Crystal  Space group  Case  measured  Method  Remark  Result
W2Se3Te  P3m1  neutral Se vacancy (site 1 of 3), 24-atom cell  -  rev-vdW-DF2  -  average outward displacement of the defect's nearest neighbors -0.078 Å; largest displacement of a host atom 0.095 Å
Ni8GeSi3  Pm  -  -  GGA-PBEsol  -  electronic density of states near the Fermi level (within about 0.4 eV) 0.429 states/eV per atom
Sb2SeTe2  -  neutral Se vacancy in a sheet, 35-atom cell  -  GGA-PBE  doubtful  valence band maximum below the vacuum level 4.64 eV
HfNbC2  P4/mmm  (110) surface, 4.6 Å film  -  GGA-PBE  -  electronic density of states near the Fermi level (within about 0.2 eV) 0.324 states/eV per atom
Sr  Im-3m  -  Sr (Fm-3m): volume = 56.32 Å³/atom (diffraction)  GGA-PBEsol  -  average volume per atom 51.2 A^3/atom
Mn-Fe-Ni compound MnFe2Ni3  P2/m, No. 10  (001) surface, slab thickness = 18.2 Å  -  GGA-PBE  doubtful: it includes the strain energy of another functional's geometry  surface energy 2.38 J m-2
cesium rubidium tin bromide Cs2RbSn3Br9  P-3m1, No. 164  -  -  SevenNet-0 (machine-learned potential)  -  average volume per atom 40.7 A^3/atom
barium strontium titanium oxide BaSrTi2O6  Pmm2, No. 25  Hf atom occupying a Ti lattice site (site 1 of 2), 1 out of 8  Ba0.5Sr0.5TiO3 (alloy, Pm-3m): optical gap = 3.96 eV (film)  HSE  -  calculated widest band gap in the vicinity of the Fermi level 3.630 eV; calculated E_gap (HOMO-LUMO) 3.630 eV